Computed values

Compound, Symmetry, Case, Theory, Remark, Result, lab value
TiV2MoO6, #146, +1.2% biaxial strain in the (11-20) plane, DFT-PBEsol, -, maximum local spin moment 1.272 μ_B; elastic strain energy 2.379 meV per atom; direction-averaged in-plane stress σip (positive for tension) 3.378 GPa, -
Rb4RuO4, #12, +3.38% shear strain between [100] and [010], DFT (r2SCAN), -, maximum local spin moment 1.128 μ_B; elastic strain energy 0.614 meV per atom; tangential stress 0.266 GPa, -
Rb2VF4, #139, -, DFT-PBEsol, -, maximum local spin moment 2.320 μ_B, -
Cd2MnS3, #186, +2% biaxial strain in the (11-20) plane, PBE0, not the ground state, maximum local spin moment 4.536 μ_B, -
hexagonal perovskite CsVCl3, -, -, DFT (LDA), not the ground state, maximum local spin moment 2.189 μ_B, "ordered moment = 1.97 μB (CsNiCl3 type, for V)"
RbCrF6, #148, -3.6% biaxial strain in the (0001) plane, DFT (r2SCAN), -, maximum local spin moment 0.908 μ_B; direction-averaged in-plane stress σip (positive for tension) -2.288 GPa, -
DyYV2O8, #119, -, HISS, -, maximum local spin moment 4.936 μ_B, -
ilmenite-type MnIrO3, -, -, hybrid DFT (HSE06), not the ground state, maximum local spin moment 4.265 μ_B, -
FeInF6, R-3, -, DFT (r2SCAN), not the ground state, maximum local spin moment 4.194 μ_B, -
Pr2Ti2O5S2, I4/mmm, -, MS0, -, maximum local spin moment 1.888 μ_B, -
In2MnZnF6, Fm-3m, +2% biaxial strain in the (110) plane, PBEsol+U, -, maximum local spin moment 4.539 μ_B, -
NiRhF6, R-3, on the lattice of ZnRhF6, r²SCAN+rVV10, -, maximum local spin moment 1.804 μ_B, -
NiNb2O6, #12, -, WC, -, maximum local spin moment 1.606 μ_B, -
LiLu2RuO6, #14, -, LAK, -, maximum local spin moment 2.174 μ_B, -
PtNi3O6, #146, "+3% biaxial strain in the (0001) plane, other dimensions held", AM05, -, maximum local spin moment 1.286 μ_B, -
BaMnSO, #11, -1% biaxial strain in the (010) plane, AK13, -, maximum local spin moment 4.318 μ_B, -
DyAg3Ga2, #191, -, hybrid DFT (HSE06), -, maximum local spin moment 4.358 μ_B, -
Ag3PdNi, P2/m, at 4 GPa, DFT (LDA), doubtful, maximum local spin moment 0.000 μ_B, -
CaMnSiCO6, #146, -, r²SCAN+rVV10, -, maximum local spin moment 4.385 μ_B; energy relative to the composition-weighted average of CaMnC2O6 and CaMnSi2O6 in their R-3 forms 32.31 meV per atom, -
TaV2MoO6, #146, at 7.5 GPa, MS1, doubtful, maximum local spin moment 2.318 μ_B, -
TiCrNiAl, #216, "+2.4% uniaxial strain along [001], other dimensions held", LAK, -, maximum local spin moment 3.747 μ_B, -
Ba3Ti2Te6, #139, -, hybrid DFT (HSE06), -, maximum local spin moment 0.927 μ_B, -
MnHfO3, R-3, on the lattice of MnPtO3, mBEEF, -, maximum local spin moment 4.519 μ_B, -
MoF3, #167, -, DFT-PBEsol, not the ground state, maximum local spin moment 1.953 μ_B, "ordered moment = 3 μB (distorted ReO3 type, for Mo)"
MoVTe4, P-6m2, -3% uniaxial strain along [1-100], r²SCAN+rVV10, -, maximum local spin moment 1.223 μ_B; elastic strain energy 7.588 meV per atom; uniaxial stress σ (positive in tension) -3.132 GPa, -
K4CuP2S8, #2, -, DFT (r2SCAN), -, maximum local spin moment 0.393 μ_B, -
EuOH, #166, -3% biaxial strain in the (0001) plane, DFT-PBEsol, -, maximum local spin moment 6.049 μ_B; elastic strain energy 18.44 meV per atom; direction-averaged in-plane stress σip (positive for tension) -7.826 GPa, -
Ra2LaRuO6, Fm-3m, -, r²SCAN+rVV10, not the ground state, maximum local spin moment 1.804 μ_B, -
NiC2N2S2, #12, -, mBJ, -, maximum local spin moment 1.644 μ_B, "ordered moment = 1.75 μB (for Ni, at 1.5 K, by neutron diffraction, on a powder)"
Ba2GdTaO6, #225, on the lattice of Ba2ScTaO6, r²SCAN-L, -, maximum local spin moment 6.696 μ_B, -
SrMoF6, #12, "+1.5% biaxial strain in the (100) plane, other dimensions held", hybrid DFT (HSE06), -, maximum local spin moment 1.259 μ_B, -
CuNiGe3O8, #8, -, BEEF-vdW, -, maximum local spin moment 1.600 μ_B, -